Calculated properties

At the r²SCAN+D4 level, 2-manganese tetraphosphide (P-1) shows a cell volume per atom of 14.3 Å³/atom. As measured, it has a volume of 14.61 Å³/atom (diffraction).
According to rVV10, palladium has a lattice parameter along the a axis of 3.981 Å. In the lab, it shows a = 3.89 Å (cubic).
According to DFT (PBE), α-germanium monoselenide has a cell volume per atom of 24.6 Å³/atom. Experiment gives it a volume of 22.57 Å³/atom (diffraction).
According to HSE06 hybrid DFT, orthorhombic CaCl2 (Pnnm) has a calculated E_gap of 6.85 eV. Experiment gives CaCl2 (Pnnm) a band gap of 10.5 eV (single crystal, XPS and quantum yield).
At the r2SCAN meta-GGA level, GdScS3 (Pnma) shows a lattice parameter along the a axis of 7.055 Å, a lattice constant b of 9.525 Å and a c of 6.418 Å. Measurements on GdScS3 (Pnma) find a = 7.036, b = 9.457, c = 6.383 Å (diffraction, on the paper's own axes).
At the r²SCAN with independent particles and r²SCAN's gap, at 589 nm level, CaNb2O6 (Pbcn) (on the r2SCAN structure) shows a refractive index n of 2.28 and a birefringence of 0.0939. Experiment gives CaNb2O6 (Pbcn) a refractive index of 2.08 (fersmite, at 589 nm, middle principal value, natural mineral, about 6 wt% rare-earth oxides and 2 wt% TiO2).
According to vdW-DF3-opt2, A15 trichromium silicide has a polycrystalline shear modulus G of 158 GPa, a polycrystalline Young's modulus E of 392 GPa, a Poisson's ratio (polycrystalline average) of 0.245, an elastic modulus C11 of 497 GPa, an elastic modulus C12 of 136 GPa and an elastic modulus C13 of 136 GPa. Experimentally, it has a shear modulus of 137 GPa, a Young's modulus of 351 GPa, a Poisson's ratio of 0.286, a C11 of 416 GPa and a C12 of 98.7 GPa.
According to HSE06+D3, Sr2ZnSn2OS6 (P-42_1m) has a cell volume per atom of 23.9 Å³/atom.
According to vdW-DF2, elemental silver has a polycrystalline shear modulus G of 15.4 GPa, a polycrystalline Young's modulus E of 42.6 GPa, a Poisson's ratio (polycrystalline average) of 0.385, an elastic modulus C11 of 73.3 GPa, an elastic modulus C12 of 56.1 GPa and an elastic modulus C13 of 56.1 GPa. In the lab, it shows a shear modulus of 30 GPa (polycrystal, annealed, commercial purity), a Young's modulus of 80 GPa (fcc), a Poisson's ratio of 0.37 (fcc, 298 K), a C11 of 124 GPa (A1, single crystal, 298 K, adiabatic) and a C12 of 89.4 GPa (single crystal).
According to r²SCAN+rVV10, AgBiP2Se6 (R-3) has an energy required to separate the solid into free neutral atoms of 3.14 eV/atom.
At the LAK level, α-bismuth trioxide (P2_1/c) shows a formation enthalpy of -1.29 eV/atom. Experiment gives it a formation enthalpy of -577 kJ/mol (298 K).
At the BEEF-vdW level, CrB-type ZrPd shows a lattice parameter along the a axis of 3.270 Å, a lattice constant b of 10.483 Å and a c of 4.517 Å.
According to r²SCAN, at 300 K with vibrations, vanadium aluminium carbide MAX phase (P6_3/mmc) has a cell volume per atom of 11.9 Å³/atom.
At the HSE06 hybrid DFT level, rock-salt LiCl (Fm-3m) shows a lattice parameter along the a axis of 5.119 Å. Measurements on it find a = 5.14 Å (NaCl structure, 298 K).
According to RPBE, disilicon dinitride oxide (Cmc2_1) has a K0 of 133 GPa.
According to PET-OMATPES (a learned potential that was trained on r²SCAN), at its own relaxed structure and not DFT's, farringtonite tribasic magnesium phosphate has a cell volume per atom of 12.1 Å³/atom. Experiment gives it a volume of 10.99 Å³/atom (diffraction).